Task: estimate the PET-OMat-S (machine-learned potential) result for Au3CuSn4 (space group P2/m, No. 10) (-1.5% strain applied along the [001] axis).
Answer: average volume per atom 23 Å3/atom

As measured, unstrained Ta4AlC3 (P63/mmc) has a volume of 12.64 Å³/atom (293 K, diffraction).
Task: estimate the PBEsol result for Ta4AlC3 (space group P63/mmc) (+1.2% biaxial strain in the (0001) plane).
Answer: average volume per atom 13 Å3/atom

As measured, BaCuBi (P63/mmc) at ambient pressure has a volume of 30.43 Å³/atom (diffraction).
Task: estimate the SevenNet-0 (machine-learned potential) result for BaCuBi (space group P63/mmc, No. 194) (P = 1 GPa).
Answer: average volume per atom 31 Å3/atom

Q: What does PBE give for YLuTa2O8 (space group P2, No. 3)?
A: The average volume per atom is 12 Å3/atom.

Q: What does PBEsol+D3(BJ)-ATM give for KBaSnBiO6 (space group F-43m, No. 216) (P = 12 GPa)?
A: The average volume per atom is 13 Å3/atom.

In the lab, unstrained TlFeO3 (Pnma) shows a volume of 11.28 Å³/atom (diffraction).
Q: What does MACE-MPA-0 (machine-learned potential) give for TlFeO3 (space group R-3c, No. 167) ((10-10) in-plane biaxial strain of -1%)?
A: The average volume per atom is 12 Å3/atom.

Task: estimate the rSCAN result for TiVSiGe (space group Pmm2).
Answer: average volume per atom 15 Å3/atom

Q: What does PET-OMAD-S+D3(BJ) (machine-learned potential) give for ordered CdI1.5Cl0.5 (space group R-3m, No. 166)?
A: The average volume per atom is 31 Å3/atom.

Q: What does rev-vdW-DF2 give for MoSSe (space group P-6m2, No. 187)?
A: The average volume per atom is 19 Å3/atom.

Q: What does PET-OMat-S (machine-learned potential) give for Ga8P7As (space group F-43m) (+0.75% biaxial strain in the (111) plane)?
A: The average volume per atom is 21 Å3/atom.

Measurements on Ag (P63/mmc) find a volume of 18.04 Å³/atom (diffraction).
Task: estimate the r2SCAN result for 4H-silver.
Answer: average volume per atom 17 Å3/atom

Q: What does PET-MAD-S 1.6 (machine-learned potential) give for Zr2PbSiO8 (space group I-4m2, No. 119) (+0.8% strain applied along the [001] axis)?
A: The average volume per atom is 13 Å3/atom.

Task: estimate the PET-MAD-S 1.6 (machine-learned potential) result for Ge2Sn3SiN8 (space group Pm) (-1.5% biaxial strain in the (100) plane).
Answer: average volume per atom 14 Å3/atom

Q: What does PET-OMAD-S (machine-learned potential) give for Ti3Pt2CuAl6 (space group Imm2)?
A: The average volume per atom is 15 Å3/atom.

Experiment gives unstrained Cu2ZnGeSe4 (I-42m) a volume of 21.73 Å³/atom (diffraction).
Task: estimate the MACE-MPA-0 (machine-learned potential) result for stannite copper zinc germanium selenide ((001) in-plane biaxial strain of +2%).
Answer: average volume per atom 23 Å3/atom

Task: estimate the PBE result for TaW (space group P4/nmm, No. 129).
Answer: average volume per atom 17 Å3/atom

Task: estimate the r2SCAN result for WGeSi (space group Ibam).
Answer: average volume per atom 14 Å3/atom

Measurements on unstrained ZrAs (P63/mmc) find a volume of 20.16 Å³/atom (diffraction).
Task: estimate the PET-OMAD-S (machine-learned potential) result for ZrAs (zirconium monoarsenide) (space group Fm-3m, No. 225) ((001) in-plane biaxial strain of +1%).
Answer: average volume per atom 20 Å3/atom

Q: What does PET-OMAD-S (machine-learned potential) give for TiOS (space group Cmmm, No. 65)?
A: The average volume per atom is 14 Å3/atom.

As measured, Zr3Sn (Pm-3n) has a volume of 22.31 Å³/atom (diffraction).
Q: What does SevenNet-0 (machine-learned potential) give for Zr3Sn (space group Fm-3m, No. 225)?
A: The average volume per atom is 22 Å3/atom.

Q: What does PBEsol give for HfTiSi2 (space group P21/m) (+0.8% biaxial strain in the (001) plane)?
A: The average volume per atom is 16 Å3/atom.

As measured, unstrained Co2Al5 (P63/mmc) has a volume of 13.67 Å³/atom (diffraction).
Task: estimate the PBEsol result for Co2Al5 (space group P63/mmc, No. 194) ((0001) in-plane biaxial strain of +3%).
Answer: average volume per atom 14 Å3/atom

Q: What does PBE give for TiTaCu2 (space group Fm-3m, No. 225)?
A: The average volume per atom is 15 Å3/atom.

Experimentally, HgSe (F-43m) at ambient pressure has a volume of 28.07 Å³/atom (diffraction).
Q: What does PBEsol give for zinc-blende HgSe (space group F-43m) (at 2 GPa)?
A: The average volume per atom is 28 Å3/atom.

When unstrained MgGeO3 (C2/c) is measured, the volume is 10.88 Å³/atom (293 K, diffraction).
Task: estimate the PBE result for MgGeO3 (space group C2/m) (+0.75% uniaxial strain along [100]).
Answer: average volume per atom 11 Å3/atom

Task: estimate the PBE result for TiSeN2S (space group I-4m2, No. 119).
Answer: average volume per atom 15 Å3/atom

Q: What does PBEsol give for Zr2N2O (space group I4/mmm, No. 139)?
A: The average volume per atom is 18 Å3/atom.

Q: What does AM05 give for PbSi3C4 (space group P3m1, No. 156)?
A: The average volume per atom is 12 Å3/atom.

Task: estimate the rev-vdW-DF2 result for HfSn2S6 (space group C2/m, No. 12) (P = 6 GPa).
Answer: average volume per atom 20 Å3/atom

Task: estimate the PBE+D3(BJ) result for Ag4AsF (space group R-3m) (at 5 GPa).
Answer: average volume per atom 16 Å3/atom

Task: estimate the PBE result for TaNbCN (space group Cm) (Cm order with 62% unlike pairs).
Answer: average volume per atom 11 Å3/atom

Task: estimate the r2SCAN+SOC result for Ta2CSi (space group Pmmn, No. 59) (P = 3 GPa).
Answer: average volume per atom 14 Å3/atom